First-principles data

In the lab, unstrained HfSiTe (P4/nmm) shows a volume of 21.84 Å³/atom (diffraction). When tetragonal HfSiTe (hafnium silicon telluride) (P4/nmm, tetragonal) (-3% uniaxial deformation along [110]) is calculated with PBE+D3(BJ), the volume is 20.8 Å3/atom.
When monoclinic Al1 Bi3 Ga3 P1 (Cm, monoclinic) is calculated with PBE, the volume is 29.9 Å3/atom.